Simulation summary

According to LDA, GaInPSb in #25 (under biaxial strain of -1% in the (001) plane) has a theoretical band gap of 0.00 eV. According to LDA, Ge₅Si₆C₅ in #8 has a theoretical band gap of 0.00 eV. At the PBE0 level, cubic strontium titanium trioxide in #221 shows a theoretical band gap of 4.07 eV. Measurements on it find a band gap of 3.25 eV (cubic perovskite). According to HSE03, AlGa₂ScO₆ in #146 has a theoretical band gap of 5.20 eV. At the LDA level, GeHf₅N₈ in #166 shows a theoretical band gap of 0.59 eV. According to r2SCAN, SnGe₃O₈ in #12 (same cell size and shape as SnSi₃O₈) has a theoretical band gap of 4.36 eV. According to GFN1-xTB (tight binding), SnGe₉ in #44 (+0.8% uniaxial strain parallel to [001]) has a theoretical band gap of 0.00 eV. In experiments on Ge0.9Sn0.1 (alloy, Fd-3m), the smallest direct gap is 0.53 eV (film, 59 nm, 82 K, photovoltage spectroscopy). According to PBE0@PBE, Zn₂MgO₃ in #36 (Cmc21 chemical order, 44% hetero-pairs) has a theoretical band gap of 3.91 eV. In the lab, Zn2MgO3 (alloy, P63mc) shows a band gap of 3.99 eV (film, optical transmission). At the GW (G0W0 from PBE) level, Ge2CO2 in I-4m2 shows a theoretical band gap of 2.83 eV. At the GW (G0W0 from PBE) level, MgGeN2 in R3m shows a theoretical band gap of 1.34 eV. When MgGeN2 (Pna21) is measured, the band gap is 4.28 eV (film, optical transmittance). According to HSE06@PBE, Zr₂SrBaO₆ in #65 has a theoretical band gap of 5.05 eV. At the PBE level, YGa3N4 in Pm-3m (on the lattice of ScGa3N4) shows a theoretical band gap of 0.00 eV. At the HSE06@PBE level, SiO₂ (silicon(IV) oxide) in #5 shows a theoretical band gap of 7.47 eV. Measurements on SiO2 (phase not stated) find a band gap of 9.0 eV (300 K). According to rVV10, AuInSb₂ in #156 has a theoretical band gap of 0.00 eV. At the GW (G0W0 from PBE) level, wurtzite cadmium monosulfide (under biaxial strain of -0.8% in the (0001) plane) shows a theoretical band gap of 1.80 eV. Experiment gives unstrained CdS (wurtzite, P63mc) a band gap of 2.41 eV (direct). At the PBEsol level, VHfB₂ in #26 shows a theoretical band gap of 0.00 eV. At the HSE06@PBE level, AlGaInP₃ in #44 (+3% biaxial strain in (001), no Poisson relaxation) shows a theoretical band gap of 1.96 eV. According to r2SCAN, HfZrO4 in I-4m2 (+1.5% shear strain between [110] and [001]) has a theoretical band gap of 4.64 eV. At the PBE level, Ni₃CoSi₈ in #65 (+3% uniaxial strain parallel to [001]) shows a theoretical band gap of 0.00 eV. At the PBEsol level, Ag₅Cl₄Br in #12 (under biaxial strain of +3% in the (001) plane) shows a theoretical band gap of 0.53 eV. At the LDA level, PbSiCO in P3m1 shows a theoretical band gap of 0.00 eV. According to HSE06@PBE, TlBiS2 in R-3m (+0.75% biaxial strain in the (0001) plane) has a theoretical band gap of 0.87 eV. As measured, unstrained TlBiS2 (R-3m) has a band gap of 0.4 eV. At the r2SCAN level, BiCd₃O₈ in #166 shows a theoretical band gap of 0.00 eV. At the HSE06 level, Ge2Si in Pmn21 (-1.5% uniaxial strain along [001]) (remark: doubtful: the step to a band edge, which was taken from another method's bands, may not hold here) shows a theoretical band gap of 0.83 eV.